crystal & symmetry & case & observed & theory & result \\
\hline
Co2ReCrO6 & R3 & - & - & PBE+U & magnetic moment 0.10 μB per atom \\
ordered Ge₀.₂₅Si₀.₇₅O₂ & P312, No. 149 & P312 ordering, 38% unlike pairs & - & rigid-ion Morse (force field) & energy relative to the P3 order -0.863 meV/atom \\
In2Ga2AsSb3 & Cm & +0.5% biaxial strain in the (001) plane & - & r²SCAN & volume 30.5 Å³ per atom \\
yttrium aluminum gallium nitride YAl₂GaN₄ & Cmmm, No. 65 & - & - & PBE0 & computed band gap 3.73 eV \\
strontium ruthenium niobium oxide Sr₂RuNbO₆ & I4/m, No. 87 & -1% (001) biaxial strain & - & rSCAN & magnetic moment 0.10 μB per atom \\
hafnium tantalum carbide HfTaC₂ & P4/mmm, No. 123 & - & HfTaC2 (alloy, Fm-3m): Young's modulus 523.8 GPa & PET-MAD-S 1.6 (machine-learned potential) & shear modulus (Hill average) 158.6 GPa; Young's modulus (Hill average) 390.2 GPa; elastic constant C11 442.0 GPa; elastic constant C12 205.2 GPa; elastic constant C13 75.98 GPa; elastic constant C33 570.4 GPa \\
cadmium zinc sulfide CdZn₅S₆ & R3m, No. 160 & - & - & PBEsol & hole mass (harmonic mean over directions) 0.546 m_e \\
BiSbI₆ & - & two-dimensional structure, ε_biax = +1.6% in plane & - & SevenNet-l3i5+D3(BJ) (machine-learned potential) & lowest optical phonon at the zone centre (negative if imaginary) 28.77 cm⁻¹ \\